First-principles data

Crystal, Space group, Case, Functional, Remark, Result, experiment
rhombohedral TaBiBa2O6, -, -, HSE06, -, calculated smallest direct gap 3.638 eV; median energy of the optical transitions 8.569 eV, "TaBiBa2O6 (R-3): band gap = 3.2 eV (film, 40 nm, optical absorption)"
clinopyroxene FeCaSi2O6, -, alternating spin-up and spin-down (001) planes, PBEsol+U, -, calculated smallest direct gap 2.370 eV, -
InAl5P3Sb3, P3m1, -, HSE03, -, calculated smallest direct gap 0.157 eV, -
SrCu2O4, I41/a, +2.4% shear strain between [110] and [001], HSE06, -, calculated smallest direct gap 2.243 eV, -
YOBr, P4/nmm, on the lattice of SbOBr, vdW-DF2, -, calculated smallest direct gap 4.140 eV, -
SnIBr2, C2/m, "-3% biaxial strain in the (001) plane, other dimensions held", r2SCANh, -, calculated smallest direct gap 3.106 eV, -
TiZr3O8, "I-42m, #121", -, mBJ, -, calculated smallest direct gap 4.494 eV, -
AlAsSe, "P21/m, #11", -, r2SCAN+D3(BJ), -, calculated smallest direct gap 1.296 eV, -
stannite-type copper zinc silicon sulfide, -, -, evGW0@r2SCAN, -, calculated smallest direct gap 2.222 eV, "Cu2ZnSiS4 (wurtz-stannite, Pmn21): smallest direct gap = 3.32 eV (300 K)"
ZnCu2GeSTe3, "Cm, #8", "(001)-plane biaxial strain: +2.4%, cell clamped out of plane", HSE06, doubtful, calculated smallest direct gap 0.550 eV, -
TaLa2LiO6, "P21/c, #14", "[100], [010] shear strain component = +1.2%", r2SCAN, -, calculated smallest direct gap 4.547 eV, -
WHf3N6, "Cmc21, #36", -, HSE06, -, calculated smallest direct gap 3.003 eV, -
InCaI3, "R3m, #160", -, GW (G0W0@r2SCAN), -, calculated smallest direct gap 5.335 eV, -
Be4Cd2Se3Te3, "P3m1, #156", "(0001) biaxial strain, ε = +2.4%", r2SCAN, -, calculated smallest direct gap 1.100 eV, -
MgLi2SiS4, "I-4, #82", -, HSE06, -, calculated smallest direct gap 4.726 eV, -
Rb3SiTe3, C2/m, -, HSE06, -, calculated smallest direct gap 2.862 eV, -
InScNa2Cl6, "R3, #146", uniaxial [1-100] strain of +0.75%, HSEsol, -, calculated smallest direct gap 3.656 eV, -
alpha-lithium nitride, -, "(0001) biaxial strain, ε = +1.2%", LDA, -, calculated smallest direct gap 1.395 eV, -
AlSiO3, P-31m, +1.5% biaxial strain in the (0001) plane, r2SCAN, -, calculated smallest direct gap 6.073 eV, -
C10H8N2S2, P21/c, -, HSE06+D3, -, calculated smallest direct gap 4.006 eV; hole mass (harmonic mean over directions) 1.319 m_e, -
AuAgRb2Cs2P2, "C2, #5", "[010], [100] shear strain component = +3.6%", HSE06, -, calculated smallest direct gap 1.621 eV; hole mass (harmonic mean over directions) 1.556 m_e; energy relative to the unstrained cell 0.949 meV/atom; shear stress 0.116 GPa, -
Pb2Zr3O8, C2/m, -, HSE06, -, calculated smallest direct gap 4.553 eV, -
C4H9N5, "C2/c, #15", "(001) biaxial strain, ε = -1.5%", B3PW91, -, calculated smallest direct gap 7.279 eV, -
platinum(II) sulfide, "P42/m, #84", "(100) biaxial strain, ε = +1%", HSE06, -, "calculated smallest direct gap 1.243 eV; energy relative to the unstrained cell 2.843 meV/atom; mean in-plane stress, positive in tension 2.378 GPa", "unstrained PtS (tetragonal, B17, P42/mmc): optical gap = 0.8 eV (polycrystal)"
Cs2CeBr6, P-3m1, -, DD-r2SCANH, -, calculated smallest direct gap 3.962 eV, -
Ga5N2P2As, Imm2, -2% uniaxial strain along [010], rSCAN, -, calculated smallest direct gap 0.610 eV, -
Pt3S5Se, "R3, #146", -, HSE06, -, calculated smallest direct gap 1.518 eV, -
Cu4P3Se4, P-1, -, M08-SO, -, calculated smallest direct gap 4.118 eV, -
Al2Ga3As5, Imm2, -, r2SCAN, -, calculated smallest direct gap 1.532 eV, "Al0.40Ga0.60As (alloy, F-43m): band gap = 1.92 eV (film, 296 K, band-edge photoluminescence peak energy, composition by AES)"
Ca3SeO6, R-3, -, HSE12s, -, calculated smallest direct gap 6.001 eV; hole mass (harmonic mean over directions) 2.256 m_e, -
rubidium indium molybdate, "P-3m1, #164", -, HSE06, -, calculated smallest direct gap 5.833 eV, -
ZrLa2SrO6, "R-3, #148", -, HSE06, -, calculated smallest direct gap 5.780 eV, -